With revPBE+D3(BJ), we obtain for Cs2HgBiCl6 (space group P4/mmm, No. 123) a calculated band gap of 0.00 eV.
With GW (G₀W₀@LDA), we obtain for GeSiO4 (space group Cmmm, No. 65) (uniaxial strain ε = +1% along [010]) a calculated band gap of 5.37 eV.
With PBE, we obtain for TaWN2 (space group P-6m2) (-2.25% biaxial strain in the (10-10) plane, other dimensions held) a calculated band gap of 0.00 eV.
Calculations on SnSi7C8 (space group R3m) (-1.5% uniaxial strain along [0001], other dimensions held) with PBE yield a calculated band gap of 0.27 eV.
With PW91, we obtain for In4Sb3P (space group P-43m, No. 215) a calculated band gap of 0.00 eV.
Calculations on Mg3SSe2 (space group I-4m2, No. 119) with PBE yield a calculated band gap of 2.82 eV.
With PBEsol, we obtain for Mn6SnGeC2 (space group P4/mmm) (-1.5% biaxial strain in the (001) plane) a calculated band gap of 0.00 eV.
Calculations on InPS4 (space group I-4, No. 82) with GW (G₀W₀@PBE) yield a calculated band gap of 3.52 eV. As measured, InPS4 (I-4) has a band gap of 3.44 eV.
With PBE0@PBE, we obtain for Na2BiSbO6 (space group R3) (+1% biaxial strain in the (0001) plane, other dimensions held) a calculated band gap of 3.73 eV.
With HSE06@PBE, we obtain for Cs2PdC2 (space group P-3m1, No. 164) a calculated band gap of 2.66 eV.
With PBE, we obtain for WMoO6 (space group P4cc, No. 103) ((100) plane strained biaxially by -1.5%, remaining dimensions unchanged) a calculated band gap of 0.82 eV.
Calculations on Ti2AlO4 (space group Fd-3m, No. 227) (P = 12 GPa) with PBE yield a calculated band gap of 0.00 eV.
With PBEsol, we obtain for an isolated sheet of antimonyl bromide a calculated band gap of 1.69 eV.
Calculations on Sr2ScNbO6 (space group Amm2, No. 38) ((010) plane strained biaxially by -3%) with HSEsol yield a calculated band gap of 2.43 eV.
Calculations on 2H-zinc(II) sulfide ((0001) plane strained biaxially by +1%) with PBE0@PBE yield a calculated band gap of 4.09 eV. When unstrained ZnS (2H, P63mc) is measured, the band gap is 3.91 eV (2 K, gap at Gamma).
Calculations on wurtzite aluminium nitride (space group P6_3mc, No. 186) ((0001) plane strained biaxially by -0.75%) with GW (G₀W₀@PBEsol) yield a calculated band gap of 5.93 eV. Experimentally, unstrained AlN (2H, P63mc) has a band gap of 6.2 eV (300 K).
With PBE, we obtain for Mg2SnSiN4 (space group C2, No. 5) ((001) plane strained biaxially by +1.2%) a calculated band gap of 1.94 eV.
With GW (G₀W₀@PBE), we obtain for InGaAlP3 (space group Imm2, No. 44) a calculated band gap of 2.15 eV.
Calculations on Sr2H3I (space group P-3m1) (-1% uniaxial strain along [1-100]) with LDA yield a calculated band gap of 1.80 eV.
Calculations on WRe (space group Cmmm) (-1% biaxial strain in the (100) plane) with PBE yield a calculated band gap of 0.00 eV.
With HSE06@PBE, we obtain for an isolated sheet of Si2AsP a calculated band gap of 2.46 eV.
Calculations on C16 Zr2Ni (space group I4/mcm) with r²SCAN+rVV10 yield a calculated band gap of 0.00 eV. In experiments on Zr2Ni (I4/mcm), the band gap is 0 eV (a metal, no gap).
Calculations on HfZr2TiO8 (space group P-42m, No. 111) with PBEsol yield a calculated band gap of 3.40 eV.
Calculations on TaGeSi (space group Fdd2, No. 43) (uniaxial [100] strain of +1.5%, laterally clamped) with SCAN yield a calculated band gap of 0.00 eV. In experiments on unstrained TaGeSi (phase not stated), the band gap is 0 eV (metallic, no gap).